DFT results

Within SG4, tetragonal Sc3Ru2Tl (P4/mmm) is found to have an atomic volume of 18.1 Å^3/atom. Within DFT (LDA), In4SSe (C2/m) is found to have an atomic volume of 24.7 Å^3/atom. Bi2Sb4O8S (P-1) was studied in r²SCAN+D4, where its atomic volume equals 17.8 Å^3/atom. cubic K2SnTaO6 (Fm-3m) was studied in DFT (LDA), where its atomic volume equals 12.8 Å^3/atom. Within DFT (r2SCAN), rhombohedral Sr4SnTe5 (R-3m) is found to have an atomic volume of 36.8 Å^3/atom. orthorhombic Hf3N2O3 (Cmcm) was studied in DFT (r2SCAN), where its atomic volume equals 13.9 Å^3/atom. Within DFT (r2SCAN), monoclinic Sr4ZnCuO6 (C2/m) is found to have an atomic volume of 14.7 Å^3/atom. hexagonal NaAgS (P6_3/mmc) was studied in vdW-DF3-opt2, where its atomic volume equals 20.2 Å^3/atom. hexagonal Hf2GeN (P6_3/mmc) (biaxial ε∥ = +1.2%, (0001) plane) was studied in LAK, where its atomic volume equals 15.7 Å^3/atom. Within MS0, trigonal In3NAs2 (P3m1) is found to have an atomic volume of 24.0 Å^3/atom. monoclinic ZrBr4 (P2/c) was studied in MACE-MPA-0+D3(BJ) (machine-learned potential), where its atomic volume equals 32.0 Å^3/atom. Within DFT-PBEsol, hexagonal V4GaSiN2 (P-6m2) is found to have an atomic volume of 11.1 Å^3/atom. Within DFT (r2SCAN), triclinic Cu3AgIn2 (P1) is found to have an atomic volume of 16.0 Å^3/atom. Within DFT (r2SCAN), Cu2Sb-type MnAlGe (biaxial ε∥ = +1%, (110) plane) is found to have an atomic volume of 15.1 Å^3/atom. Experimentally, unstrained MnAlGe (P4/nmm) has a volume of 15.15 Å³/atom (diffraction). cubic FeGa (Pm-3m) was studied in DFT-PBEsol, where its atomic volume equals 11.6 Å^3/atom. Experimentally, FeGa (R-3m) has a volume of 13.33 Å³/atom (diffraction). tetragonal ZnGa2SiAs4 (I-42m) (biaxial ε∥ = +2%, (100) plane) was studied in OFR2, where its atomic volume equals 22.3 Å^3/atom. monoclinic Li2CdSnSe2Te2 (C2) was studied in DFT (LDA), where its atomic volume equals 27.6 Å^3/atom. Ta3B4 (Immm) was studied in vdW-DF-cx, where its atomic volume equals 10.3 Å^3/atom. When Ta3B4 (Immm) is measured, the volume is 10.30 Å³/atom (diffraction). trigonal Hg3S2Te (P3m1) was studied in PBEsol+D3(BJ), where its atomic volume equals 27.6 Å^3/atom. rhombohedral Zn5SSe3Te (R3m) was studied in r²SCAN+rVV10, where its atomic volume equals 22.9 Å^3/atom. Within r²SCAN+rVV10, rhombohedral Na2SiTeO6 (R3) is found to have an atomic volume of 11.2 Å^3/atom. orthorhombic Na2AgCl3 (Immm) (biaxial ε∥ = +2%, (001) plane) was studied in DFT (r2SCAN), where its atomic volume equals 22.3 Å^3/atom. Within DFT (r2SCAN), CdZn4S4Se (R3m) is found to have an atomic volume of 21.2 Å^3/atom. Within hybrid DFT (HSE06), Nb3Mo2Co (P4/mmm) is found to have an atomic volume of 15.7 Å^3/atom. Within r²SCAN+SOC, orthorhombic La2Rh2Sb (Immm) is found to have an atomic volume of 23.3 Å^3/atom. Within DFT (r2SCAN), rhombohedral Hf2C (R-3m) (remark: doubtful: two programs disagree under PBEsol) is found to have an atomic volume of 16.3 Å^3/atom. monoclinic AuPdIn2 (Pm) was studied in SevenNet-0 (machine-learned potential) (remark: doubtful), where its atomic volume equals 20.3 Å^3/atom. tetragonal HfZrTaCu (I4/mmm) was studied in DFT-PBEsol, where its atomic volume equals 18.2 Å^3/atom. orthorhombic VMo2 (Cmcm) was studied in DFT (r2SCAN), where its atomic volume equals 14.8 Å^3/atom. Within PET-OMAD-S (machine-learned potential), perovskite KTaO3 (+2% [111] uniaxial strain) is found to have an atomic volume of 12.8 Å^3/atom. In the lab, unstrained KTaO3 (Pm-3m) shows a volume of 12.69 Å³/atom (298 K, diffraction). rhombohedral LaZnPO (R-3m) was studied in DFT (r2SCAN), where its atomic volume equals 18.5 Å^3/atom. ZrTiTa2Mo6 (Amm2) (-1% biaxial strain in the (001) plane) was studied in DFT (r2SCAN), where its atomic volume equals 16.5 Å^3/atom.